Simulation summary

crystal  space group  case  measured  functional  remark  calculated VBM–CBM gap [eV]
NaBiO3  R-3c  -  NaBiO3 (R-3): band gap 2.6 eV  LDA (VWN)  -  0.5
MnGe  P213  (001) surface, 9.5 Å film  bulk MnGe (P213): band gap 0 eV (a metal, no gap)  PBEsol  -  0.0
GeSi5  Imm2, orthorhombic  (010) face, 17.4 Å film, hydrogen-capped  -  PBE0@PBE  -  2.0
SbNbS4  -  two-dimensional crystal  -  r2SCAN+D3(BJ)-ATM  -  0.0
ZnInSiN3  Cc, monoclinic  -  -  revPBE  -  1.5
zirconium silicon telluride  P4/nmm, tetragonal  (100) face, 7.4 Å film  -  PBE  -  0.0
PtHfS4  P2/m, monoclinic  -  -  HSE06  doubtful: the cell's symmetry or starting geometry may have kept it from a lower structure  1.3
lanthanum yttrium oxide  P3m1, trigonal  (11-20) face, 5.7 Å film  -  PBEsol  -  2.6
B1 yttrium nitride  -  (110) face, 5.2 Å film  bulk YN (Fm-3m): band gap 1.5 eV  PBEsol  -  0.0
Ta2Se  P4/nmm, tetragonal  (100) face, 5.0 Å film  bulk Ta2Se (P4/nmm): band gap 0 eV (a metal, no gap)  PBEsol  -  0.0
γ-InSe  R3m  -  band gap 1.35 eV (at an unstated temperature, from exciton peaks in transmission)  PBE+D3(BJ)  -  0.3
GeBi2S2Te2  R3m, rhombohedral  two-dimensional crystal, 1 layer  -  PBE  -  0.8